Compound  Symmetry  Case  Method  V/N [Å^3/atom]  lab value
scandium orthoaluminate  R3m  uniaxially strained by +1% along [11-20]  rev-vdW-DF2  10.6  unstrained ScAlO3 (Pnma): volume = 9.30 Å³/atom (293 K, diffraction)